Relaxed structures from a DFT study of Re on Nb's site in Nb2O5 (C2/c)

They can include metastable forms and reference structures, such as a clean host or a free molecule. Learned potentials proposed many of the starting structures, and made any amorphous part.

A periodic cell (Nb19O50Re, charge +1, net moment 1 μB), relaxed in DD-RSH-CAM with forces of up to 0.18 eV/Å left:
70
Lattice="6.3972 -7.3394 0.0298 -7.8231 -2.4465 5.3619 -4.9713 -7.3394 -5.4214" pbc="T T T"
Nb -0.723 -13.489 -4.068
Nb -3.519 -11.031 -4.07
O -5.265 -6.761 -4.048
Re -3.518 -6.111 -3.951
O -1.722 -14.994 -3.388
O -1.733 -10.106 -3.383
O 2.164 -12.023 -2.786
O -4.215 -9.536 -2.814
O -0.761 -12.484 -2.612
O -7.168 -10.036 -2.642
O -0.767 -7.584 -2.603
O -3.245 -11.895 -2.062
O -3.26 -6.976 -2.118
O 3.149 -9.484 -2.015
Nb -4.183 -13.364 -1.372
Nb -1.419 -10.958 -1.385
Nb -7.853 -8.546 -1.414
Nb -4.245 -8.544 -1.36
O -6.047 -7.95 -1.378
Nb -1.402 -6.08 -1.379
O -6.021 -12.873 -1.343
Nb 2.183 -10.98 -1.305
O 0.373 -10.383 -1.347
Nb 2.19 -6.093 -1.32
O 0.378 -5.477 -1.337
O -2.483 -14.36 -0.689
O -8.846 -11.905 -0.703
O -2.447 -9.456 -0.717
O 3.962 -7.021 -0.659
O -2.443 -4.574 -0.706
O -4.925 -10.05 -0.139
O 1.476 -7.581 -0.076
O -4.92 -5.149 -0.121
O 1.471 -2.699 -0.104
O -4.919 -14.987 0.021
O -7.848 -14.447 0.057
O -1.499 -11.98 0.067
O -7.904 -9.525 0.059
O -1.486 -7.087 0.067
O -1.474 -2.198 0.08
O -3.979 -12.577 0.649
O -3.956 -7.659 0.642
O -3.96 -2.773 0.641
O -10.429 -10.08 0.687
O 2.471 -5.213 0.702
O -6.765 -11.618 1.322
Nb -8.563 -11.029 1.293
Nb -4.952 -11.03 1.335
O -0.361 -9.181 1.333
Nb -2.167 -8.589 1.316
O -6.753 -6.737 1.307
Nb -8.548 -6.14 1.271
Nb -4.941 -6.141 1.341
O -0.354 -4.295 1.348
Nb -2.158 -3.699 1.317
Nb 1.44 -8.587 1.374
O -3.167 -10.111 1.988
O -9.563 -7.688 1.956
O -3.154 -5.211 2.007
O -5.631 -9.539 2.581
O 0.76 -7.102 2.644
O -5.641 -4.641 2.581
O -8.593 -5.153 2.737
O -2.188 -7.585 2.772
O -4.653 -7.02 3.361
O -4.675 -2.125 3.362
Nb -2.867 -10.991 4.01
O -1.077 -10.383 4.025
Nb -2.867 -6.091 4.025
Nb -5.671 -3.642 4.034

A periodic cell (Nb19O50Re, net moment 2 μB), relaxed in DD-RSH-CAM with forces of up to 0.21 eV/Å left:
70
Lattice="6.3972 -7.3394 0.0298 -7.8231 -2.4465 5.3619 -4.9713 -7.3394 -5.4214" pbc="T T T"
O 1.078 -14.062 -4.061
Nb -0.674 -13.515 -4.077
Nb -3.522 -11.058 -4.057
Re -3.463 -6.082 -3.948
O -1.729 -15.018 -3.389
O -1.744 -10.103 -3.387
O 2.194 -12.027 -2.789
O -4.225 -9.551 -2.808
O -0.762 -12.476 -2.617
O -7.16 -10.043 -2.646
O -0.762 -7.583 -2.604
O -3.247 -7.008 -2.09
O -3.257 -11.929 -2.028
O 3.146 -9.479 -2.006
O -6.041 -12.847 -1.355
Nb -1.441 -10.997 -1.407
O 0.367 -10.39 -1.359
Nb -7.843 -8.536 -1.413
Nb -4.238 -8.547 -1.364
O -6.038 -7.942 -1.383
Nb -1.42 -6.088 -1.375
Nb -4.235 -13.441 -1.33
Nb 2.163 -10.977 -1.308
Nb 2.177 -6.084 -1.313
O 0.367 -5.483 -1.341
O -2.444 -14.358 -0.69
O -8.846 -11.901 -0.711
O -2.445 -9.467 -0.71
O 3.953 -7.017 -0.662
O -2.442 -4.577 -0.709
O -4.939 -14.962 -0.073
O -4.928 -10.038 -0.122
O 1.474 -7.595 -0.086
O -4.919 -5.146 -0.121
O 1.47 -2.698 -0.081
O -7.88 -14.421 0.055
O -1.48 -11.973 0.077
O -7.877 -9.526 0.053
O -1.48 -7.087 0.075
O -1.479 -2.194 0.08
O -3.959 -2.779 0.636
O -3.966 -12.556 0.67
O -10.367 -10.083 0.668
O -3.954 -7.656 0.653
O 2.434 -5.216 0.684
O -6.769 -11.619 1.314
Nb -8.585 -11.021 1.287
Nb -4.97 -11.034 1.34
O -0.358 -9.181 1.341
Nb -2.167 -8.598 1.318
O -6.744 -6.73 1.316
Nb -8.539 -6.121 1.276
Nb -4.94 -6.138 1.347
O -0.364 -4.304 1.338
Nb -2.159 -3.7 1.315
Nb 1.447 -8.58 1.38
O -9.519 -7.66 1.94
O -3.162 -10.107 2.002
O -3.158 -5.211 2.002
O -5.632 -9.538 2.59
O 0.758 -7.106 2.627
O -5.633 -4.641 2.601
O -8.587 -5.138 2.749
O -2.192 -7.585 2.769
O -4.661 -7.017 3.355
O -4.67 -2.127 3.365
Nb -2.866 -10.982 4.011
O -1.078 -10.379 4.035
Nb -2.878 -6.084 4.023
Nb -5.673 -3.63 4.057

A periodic cell (Nb19O50Re, charge -1, net moment 3 μB), relaxed in DD-RSH-CAM with forces of up to 0.18 eV/Å left:
70
Lattice="6.3972 -7.3394 0.0298 -7.8231 -2.4465 5.3619 -4.9713 -7.3394 -5.4214" pbc="T T T"
Nb -0.659 -13.516 -4.09
O -5.318 -6.739 -4.092
Nb -3.523 -11.078 -4.033
Re -3.458 -6.095 -3.895
O -1.717 -15.021 -3.398
O -1.744 -10.103 -3.39
O 2.18 -11.959 -2.795
O -4.226 -9.544 -2.802
O -7.148 -10.044 -2.652
O -0.744 -12.486 -2.625
O -0.779 -7.574 -2.614
O -3.232 -11.924 -2.028
O 3.148 -9.454 -2.004
O -3.251 -7.004 -2.041
O -6.07 -12.793 -1.4
Nb -1.501 -11.038 -1.414
O 0.334 -10.399 -1.366
Nb -7.839 -8.529 -1.413
O -6.03 -7.935 -1.383
Nb -1.431 -6.084 -1.363
Nb -4.31 -13.551 -1.272
Nb 2.122 -10.962 -1.313
Nb -4.239 -8.556 -1.345
Nb 2.171 -6.081 -1.313
O 0.364 -5.484 -1.342
O -2.392 -14.351 -0.688
O -8.837 -11.911 -0.721
O -2.448 -9.464 -0.696
O 3.957 -7.014 -0.665
O -2.444 -4.577 -0.709
O -4.896 -14.907 -0.157
O -4.93 -10.031 -0.107
O 1.478 -7.602 -0.1
O -4.927 -5.141 -0.118
O 1.473 -2.707 -0.061
O -7.866 -14.425 0.048
O -7.847 -9.526 0.047
O -1.472 -11.972 0.099
O -1.468 -7.083 0.087
O -1.479 -2.192 0.08
O -10.314 -10.124 0.596
O -3.957 -2.773 0.645
O -3.959 -12.545 0.678
O -3.951 -7.649 0.665
O 2.432 -5.221 0.674
O -6.772 -11.621 1.304
Nb -8.614 -11.013 1.274
Nb -4.986 -11.047 1.35
O -0.357 -9.185 1.345
Nb -2.163 -8.608 1.317
O -6.745 -6.735 1.328
Nb -8.541 -6.124 1.276
O -0.37 -4.304 1.329
Nb -2.167 -3.697 1.31
Nb 1.448 -8.563 1.389
Nb -4.947 -6.129 1.355
O -3.156 -10.106 2.007
O -9.519 -7.655 1.951
O -3.16 -5.214 1.997
O -5.635 -9.535 2.588
O 0.771 -7.099 2.59
O -5.623 -4.65 2.614
O -2.185 -7.588 2.767
O -8.583 -5.142 2.755
O -4.666 -7.023 3.351
O -4.659 -2.131 3.356
Nb -2.876 -10.988 4.006
O -1.08 -10.383 4.034
Nb -2.871 -6.077 4.013
Nb -5.675 -3.623 4.079

A periodic cell (Nb19O50Re, charge -2), relaxed in DD-RSH-CAM with forces of up to 0.14 eV/Å left:
70
Lattice="6.3972 -7.3394 0.0298 -7.8231 -2.4465 5.3619 -4.9713 -7.3394 -5.4214" pbc="T T T"
Nb -0.658 -13.531 -4.115
O 1.049 -14.042 -4.047
Nb -3.543 -11.093 -4.036
Re -3.458 -6.069 -3.884
O -1.729 -15.049 -3.395
O -1.769 -10.116 -3.402
O 2.207 -11.98 -2.773
O -4.252 -9.558 -2.816
O -7.147 -10.056 -2.654
O -0.767 -12.488 -2.625
O -0.778 -7.581 -2.639
O -3.262 -11.933 -2.044
O 3.151 -9.448 -2.021
O -3.253 -7.037 -2.042
Nb -1.479 -11.053 -1.451
O -6.065 -12.824 -1.387
O 0.324 -10.393 -1.388
Nb -4.246 -8.574 -1.356
Nb -7.84 -8.532 -1.423
O -6.038 -7.936 -1.388
Nb -1.466 -6.093 -1.417
O 0.35 -5.5 -1.354
Nb -4.295 -13.548 -1.263
Nb 2.126 -10.968 -1.305
Nb 2.147 -6.092 -1.32
O -2.388 -14.354 -0.704
O -8.829 -11.931 -0.732
O -2.46 -9.462 -0.707
O 3.942 -7.018 -0.676
O -2.45 -4.584 -0.719
O -4.87 -14.916 -0.115
O -4.943 -10.036 -0.111
O 1.473 -7.611 -0.107
O -4.935 -5.134 -0.118
O 1.456 -2.708 -0.063
O -7.874 -14.434 0.033
O -7.841 -9.538 0.033
O -1.48 -11.97 0.078
O -1.471 -7.083 0.052
O -1.481 -2.189 0.071
O -10.288 -10.151 0.588
O -3.951 -2.774 0.644
O -3.964 -12.545 0.668
O -3.959 -7.648 0.654
O 2.403 -5.225 0.661
Nb -8.63 -11.023 1.249
O -6.767 -11.634 1.286
Nb -4.994 -11.056 1.347
O -0.364 -9.196 1.332
Nb -2.163 -8.61 1.28
O -6.73 -6.743 1.322
Nb -8.536 -6.115 1.274
O -0.388 -4.313 1.313
Nb -2.184 -3.697 1.3
Nb 1.442 -8.552 1.401
Nb -4.954 -6.131 1.356
O -9.476 -7.607 1.93
O -3.159 -10.097 1.994
O -3.157 -5.217 1.991
O -5.65 -9.54 2.577
O 0.766 -7.116 2.587
O -5.621 -4.659 2.625
O -2.187 -7.589 2.738
O -8.565 -5.116 2.758
O -4.671 -7.036 3.345
O -4.669 -2.142 3.356
Nb -2.881 -10.992 3.992
O -1.084 -10.364 4.03
Nb -2.875 -6.095 3.995
Nb -5.693 -3.622 4.095

A periodic cell (Nb19O50Re, charge -2, net moment 2 μB), relaxed in DD-RSH-CAM with forces of up to 0.14 eV/Å left:
70
Lattice="6.3972 -7.3394 0.0298 -7.8231 -2.4465 5.3619 -4.9713 -7.3394 -5.4214" pbc="T T T"
Nb -0.658 -13.523 -4.112
O -5.323 -6.748 -4.091
Nb -3.534 -11.085 -4.035
Re -3.462 -6.102 -3.89
O -1.716 -15.028 -3.406
O -1.762 -10.109 -3.393
O 2.179 -11.973 -2.8
O -4.235 -9.552 -2.807
O -7.149 -10.044 -2.662
O -0.758 -12.493 -2.642
O -0.773 -7.58 -2.627
O -3.247 -11.928 -2.043
O 3.16 -9.453 -2.024
O -3.244 -7.019 -2.04
O -6.075 -12.793 -1.407
Nb -1.499 -11.045 -1.433
O 0.329 -10.418 -1.374
Nb -7.836 -8.53 -1.423
O -6.037 -7.936 -1.381
Nb -1.45 -6.094 -1.383
O 0.366 -5.499 -1.355
Nb -4.318 -13.555 -1.269
Nb 2.119 -10.982 -1.306
Nb -4.241 -8.577 -1.337
Nb 2.161 -6.08 -1.316
O -2.397 -14.357 -0.702
O -8.84 -11.924 -0.731
O -2.453 -9.459 -0.693
O 3.955 -7.014 -0.664
O -2.442 -4.577 -0.707
O -4.905 -14.913 -0.165
O -4.931 -10.031 -0.106
O 1.472 -7.608 -0.107
O -4.935 -5.148 -0.127
O 1.468 -2.706 -0.067
O -7.869 -14.43 0.042
O -7.846 -9.533 0.036
O -1.482 -11.976 0.088
O -1.468 -7.085 0.08
O -1.483 -2.193 0.068
O -10.312 -10.127 0.585
O -3.959 -2.778 0.637
O -3.969 -12.553 0.655
O -3.953 -7.654 0.655
O 2.425 -5.221 0.667
O -6.781 -11.62 1.292
Nb -8.622 -11.017 1.261
O -0.357 -9.192 1.335
Nb -2.163 -8.608 1.299
O -6.75 -6.734 1.31
Nb -8.544 -6.121 1.257
O -0.375 -4.31 1.315
Nb -2.176 -3.695 1.296
Nb -4.992 -11.056 1.359
Nb 1.444 -8.56 1.387
Nb -4.954 -6.138 1.353
O -9.541 -7.659 1.938
O -3.159 -10.1 2
O -3.157 -5.209 1.992
O -5.641 -9.542 2.583
O 0.766 -7.105 2.584
O -5.632 -4.653 2.608
O -8.583 -5.139 2.747
O -2.188 -7.583 2.757
O -4.658 -7.022 3.343
O -4.663 -2.137 3.347
Nb -2.888 -10.999 3.984
O -1.081 -10.384 4.019
Nb -2.876 -6.086 3.997
Nb -5.687 -3.626 4.073

A periodic cell (Nb19O50Re, charge -3, net moment 1 μB), relaxed in DD-RSH-CAM with forces of up to 0.13 eV/Å left:
70
Lattice="6.3972 -7.3394 0.0298 -7.8231 -2.4465 5.3619 -4.9713 -7.3394 -5.4214" pbc="T T T"
Nb -0.591 -13.541 -4.105
Nb -3.549 -11.104 -4.03
O -5.279 -6.736 -4.013
Re -3.355 -6.101 -3.747
O -1.71 -15.011 -3.397
O -1.758 -10.125 -3.41
O -4.291 -9.591 -2.827
O -0.74 -12.476 -2.65
O 2.219 -11.951 -2.733
O -7.169 -10.043 -2.703
O -0.789 -7.623 -2.663
O -3.23 -11.913 -2.058
O 3.158 -9.427 -1.986
O -3.384 -7.108 -1.951
Nb -1.651 -6.096 -1.649
Nb -1.505 -11.03 -1.474
O -6.077 -12.81 -1.385
O 0.304 -10.367 -1.387
Nb -7.871 -8.535 -1.426
O -6.084 -7.942 -1.4
O 0.325 -5.473 -1.4
Nb 2.119 -10.923 -1.272
Nb -4.324 -8.657 -1.328
Nb 2.031 -6.027 -1.292
Nb -4.331 -13.572 -1.191
O -2.37 -14.337 -0.703
O -8.835 -11.931 -0.727
O -2.49 -9.499 -0.709
O -2.543 -4.514 -0.691
O 3.992 -6.996 -0.624
O -4.852 -14.892 -0.074
O -4.991 -10.053 -0.1
O 1.456 -7.574 -0.083
O -4.979 -5.102 -0.088
O 1.46 -2.697 -0.05
O -7.829 -9.559 0.027
O -1.476 -2.176 0.045
O -7.857 -14.428 0.053
O -1.439 -11.948 0.066
O -1.57 -7.117 0.066
O -10.281 -10.125 0.637
O -3.936 -12.509 0.666
O -4.045 -7.66 0.67
O 2.401 -5.219 0.656
O -3.982 -2.736 0.65
Nb -8.56 -11.066 1.238
Nb -2.098 -8.459 1.187
Nb -2.166 -3.694 1.242
O -6.719 -11.643 1.342
O -6.725 -6.726 1.339
Nb -8.478 -6.027 1.256
O -0.385 -4.334 1.306
Nb -4.935 -10.996 1.426
O -0.337 -9.192 1.353
Nb 1.435 -8.529 1.416
Nb -4.932 -6.125 1.366
O -9.437 -7.558 1.862
O -3.183 -10.086 2.021
O -3.17 -5.202 1.988
O -5.668 -9.529 2.614
O 0.765 -7.103 2.634
O -5.643 -4.617 2.645
O -2.198 -7.569 2.762
O -8.535 -5.076 2.753
O -4.689 -6.993 3.36
O -4.667 -2.121 3.368
Nb -2.87 -10.911 3.984
Nb -2.882 -6.122 3.982
O -1.065 -10.328 4.073
Nb -5.683 -3.619 4.121

A periodic cell (Nb19O50Re, charge -4), relaxed in DD-RSH-CAM with forces of up to 0.12 eV/Å left:
70
Lattice="6.3972 -7.3394 0.0298 -7.8231 -2.4465 5.3619 -4.9713 -7.3394 -5.4214" pbc="T T T"
Nb -0.582 -13.55 -4.118
Nb -3.552 -11.107 -4.015
O -5.288 -6.716 -3.983
Re -3.336 -6.073 -3.69
O -1.708 -15.019 -3.391
O -1.779 -10.13 -3.413
O -4.308 -9.593 -2.824
O 2.223 -11.938 -2.687
O -7.151 -10.052 -2.698
O -0.777 -7.625 -2.657
O -0.753 -12.477 -2.642
O -3.25 -11.911 -2.071
O 3.186 -9.4 -1.992
O -3.404 -7.121 -1.938
Nb -1.709 -6.09 -1.71
Nb -1.498 -11.042 -1.499
O -6.081 -12.82 -1.389
O 0.277 -10.344 -1.403
Nb -7.873 -8.53 -1.428
O -6.089 -7.937 -1.399
O 0.304 -5.479 -1.423
Nb 2.093 -10.917 -1.255
Nb -4.333 -8.67 -1.313
Nb 2.004 -6.03 -1.294
Nb -4.33 -13.584 -1.173
O -2.369 -14.332 -0.702
O -8.815 -11.947 -0.726
O -2.504 -9.504 -0.705
O -2.513 -4.549 -0.723
O 3.996 -6.996 -0.624
O -5.001 -10.054 -0.083
O 1.459 -7.579 -0.081
O -4.981 -5.093 -0.084
O -4.848 -14.87 -0.048
O -7.806 -9.556 0.024
O -1.573 -7.133 0.019
O 1.452 -2.695 -0.047
O -1.474 -2.18 0.04
O -7.854 -14.44 0.05
O -1.448 -11.941 0.06
O -10.223 -10.158 0.611
O 2.381 -5.217 0.649
O -3.936 -12.507 0.673
O -4.042 -7.655 0.671
O -3.968 -2.729 0.67
Nb -8.574 -11.056 1.217
Nb -2.095 -8.462 1.156
Nb -2.165 -3.683 1.24
O -6.717 -11.651 1.339
O -0.34 -9.2 1.338
O -6.71 -6.723 1.34
Nb -8.462 -6.015 1.26
O -0.392 -4.337 1.3
Nb -4.941 -11.017 1.44
Nb 1.431 -8.525 1.434
Nb -4.931 -6.114 1.377
O -9.43 -7.522 1.859
O -3.175 -10.079 2.014
O -3.156 -5.2 1.985
O -5.674 -9.529 2.619
O 0.757 -7.118 2.632
O -2.195 -7.564 2.737
O -5.621 -4.617 2.653
O -8.501 -5.063 2.762
O -4.692 -7.002 3.364
O -4.656 -2.122 3.375
Nb -2.878 -10.914 3.971
Nb -2.876 -6.136 3.971
O -1.057 -10.317 4.078
Nb -5.693 -3.626 4.151
